Al<sub>4</sub>As<sub>3</sub>Sb (P-4m2)
functional: r2SCAN+SOC
volume: 24.4 Å³ per atom

chalcopyrite-type BeSiP<sub>2</sub>
functional: r2SCAN
single-crystal elastic constant C44: 93.04 GPa
highest Gamma-point phonon wavenumber of the calculated cell: 593.2 cm⁻¹
Voigt-Reuss-Hill Poisson ratio ν<sub>VRH</sub>: 0.194
speed of sound (longitudinal, polycrystalline): 9.055 km/s
shear sound speed (polycrystalline): 5.577 km/s
Debye temperature Θ<sub>D</sub> from the average sound velocity: 717.1 K

W<sub>2</sub>Ba<sub>3</sub>O<sub>9</sub> (R-3m)
functional: WC
remark: doubtful: it includes the strain energy of another functional's geometry
heat of formation: -2.74 eV/atom

ZnMg<sub>2</sub>O<sub>3</sub> (Pmmm)
functional: r2SCAN
volume: 9.4 Å³ per atom

AlPt<sub>6</sub>Ta (P4/mmm)
functional: MACE-MPA-0 (machine-learned potential)
VRH shear modulus G: 93.64 GPa
VRH-averaged elastic modulus E: 250.4 GPa
single-crystal elastic constant C11: 365.2 GPa
single-crystal elastic constant C12: 204.4 GPa
single-crystal elastic constant C13: 204.9 GPa
single-crystal elastic constant C33: 348.7 GPa

Cd<sub>2</sub>Mg<sub>2</sub>Se<sub>3</sub>Te (Cm)
functional: B1WC
computed E<sub>g</sub>^dir: 0.826 eV

PbCd<sub>3</sub>S<sub>3</sub>Te (P3m1)
functional: r2SCAN
heat of formation: -0.62 eV/atom

CuAg (P4/nmm)
functional: r2SCAN
in-plane ρλ product: 7.508 10⁻¹⁶ Ω m²
ρ × λ parallel to the c axis: 9.125 10⁻¹⁶ Ω m²

HfK<sub>2</sub>Cl<sub>4</sub>Br<sub>2</sub> (I4/m), lattice parameters set to Rb<sub>2</sub>HfCl<sub>4</sub>Br<sub>2</sub> values
functional: PBEsol
lowest zone-center optical phonon frequency (negative if imaginary): 22.20 cm⁻¹
average high-frequency dielectric constant: 2.991
static refractive index n(0) averaged over directions: 1.730
optical birefringence (extraordinary minus ordinary): 0.047

Ti2PdN (P63/mmc)
functional: HSE06
computed VBM–CBM gap: 0.00 eV

LaNiO2 (P4/mmm), -1.6% biaxial strain in the (001) plane
functional: PBEsol
lattice parameter along the a axis: 3.823 angstrom
unit-cell parameter c: 3.388 angstrom
crystallographic density D<sub>x</sub>: 7.700 g/cm³
mean distance to the closest neighbouring atom: 2.072 angstrom
minimum first-shell coordination distance d<sub>min</sub> of Ni: 1.911 angstrom
longest Ni bond length in the first coordination shell: 1.911 angstrom
expt.: unstrained LaNiO2 (infinite-layer tetragonal, P4/mmm): a = 3.958, c = 3.363 Å (300 K, powder XRD)

Zr<sub>4</sub>HfS<sub>3</sub>Se<sub>7</sub> (P3m1), +3% [11-20] uniaxial strain
functional: r2SCAN+D3(BJ)
lattice parameter along the a axis: 3.757 angstrom
unit-cell parameter c: 30.22 angstrom
crystallographic density D<sub>x</sub>: 5.267 g/cm³
mean distance to the closest neighbouring atom: 2.627 angstrom
minimum first-shell coordination distance d<sub>min</sub> of Hf: 2.658 angstrom
longest Hf bond length in the first coordination shell: 2.685 angstrom

Rb2ZrCl6 (P-3m1)
functional: HSE06
computed VBM–CBM gap: 4.90 eV

AlV (Cm)
functional: r2SCAN
ρ(300 K): 112.6 μΩ-cm

strontium indate (Pnma)
functional: HSE06
computed E<sub>g</sub>^dir: 3.548 eV
expt.: band gap 3.67 eV (orthorhombic, powder, diffuse reflectance)

Cu2TiF6 (P-31m)
functional: r2SCAN
volume: 11.7 Å³ per atom